Simulation summary

Cd7ZnS4Te4 (R3m), +2% uniaxial strain along [0001]
functional: PET-OMat-S (machine-learned potential)
volume: 30 Å³ per atom

beta-AlGaO₃
functional: PET-MAD-S 1.6 (machine-learned potential)
volume: 10 Å³ per atom

ordered Mg₀.₈Cd₀.₂O (I4/mmm, No. 139)
functional: DFT (PBEsol)
volume: 10 Å³ per atom

AlGaIn₃Sb₅ (Cm, No. 8), under uniaxial strain of +1% in the [100] direction
functional: PET-MAD-S 1.6+D3(BJ) (machine-learned potential)
volume: 32 Å³ per atom

ordered Ga₀.₆Al₀.₄Sb (R3m, No. 160)
functional: DFT (r2SCAN)
volume: 29 Å³ per atom

BrCd₄PTe₂ (Pmm2, No. 25), under uniaxial strain of +1.6% in the [100] direction
functional: PET-OMat-S+D3(BJ) (machine-learned potential)
volume: 32 Å³ per atom

AlCu₂InO₄ (Imm2, No. 44), (100) biaxial strain, ε = +1%
functional: SevenNet-0+D3(BJ) (machine-learned potential)
volume: 12 Å³ per atom

fluorite-type O₂Sn (Fm3̄m, No. 225)
functional: rSCAN
volume: 11 Å³ per atom
expt.: O2Sn (P42/mnm): volume 11.91 Å³/atom (diffraction)